Calculated properties

Calculations on AlB6N7 (Fmm2) (at a pressure of 1 GPa) with r2SCAN+D3(BJ) yield an a-axis length of 6.317 Å, a unit cell dimension b of 18.24 Å, a unit-cell parameter c of 4.441 Å, a volumetric mass density of 2.464 g/cm^3, an average distance from each atom to its closest neighbor of 1.460 Å and a shortest Al–X distance (X in the first shell) of 1.732 Å.
With PBE, we obtain for Nb2VPd7Ni2 (Pmmn) an a-axis length of 5.472 Å, a unit cell dimension b of 13.37 Å and a unit-cell parameter c of 4.819 Å.
With PBE, we obtain for GaAlP2 (P3m1) (-1.5% uniaxial strain along [11-20]) an a-axis length of 3.883 Å, a unit-cell parameter c of 12.80 Å, a volumetric mass density of 3.185 g/cm^3, an average distance from each atom to its closest neighbor of 2.370 Å, a shortest Al–X distance (X in the first shell) of 2.368 Å and a maximum first-shell bond length around aluminum of 2.390 Å.
With PBEsol, we obtain for Na2La2Ti3O10 (I4/mmm) an a-axis length of 3.829 Å, a unit-cell parameter c of 28.48 Å, a volumetric mass density of 4.990 g/cm^3, an average distance from each atom to its closest neighbor of 2.000 Å, a shortest O–X distance (X in the first shell) of 1.743 Å and a maximum first-shell bond length around oxygen of 1.959 Å. In experiments on it, a = 3.836, c = 28.538 Å (powder XRD).
Calculations on Ti8C5 (R-3m) (-2.4% equibiaxial strain in (0001)) with PBE yield an a-axis length of 5.987 Å, a unit-cell parameter c of 15.07 Å, a volumetric mass density of 4.718 g/cm^3, an average distance from each atom to its closest neighbor of 2.096 Å, a shortest C–X distance (X in the first shell) of 2.088 Å and a maximum first-shell bond length around carbon of 2.142 Å. Experiment gives unstrained Ti8C5 (trigonal ordered, R-3m) a = 6.115, c = 14.9 Å.
Calculations on Pb3HfTi2O9 (P-3m1) with PBE yield an a-axis length of 5.697 Å, a unit-cell parameter c of 7.050 Å, a volumetric mass density of 8.714 g/cm^3 and an average distance from each atom to its closest neighbor of 2.112 Å.
Calculations on TaFeP (Pnma) with PBE yield an a-axis length of 6.116 Å, a unit cell dimension b of 3.590 Å and a unit-cell parameter c of 6.939 Å.
With PBEsol, we obtain for Zn3InAlO6 (R3m) (-2% equibiaxial strain in (0001)) an a-axis length of 3.188 Å, a unit-cell parameter c of 42.08 Å, a volumetric mass density of 5.836 g/cm^3, an average distance from each atom to its closest neighbor of 1.946 Å, a shortest Zn–X distance (X in the first shell) of 1.958 Å and a maximum first-shell bond length around zinc of 1.968 Å.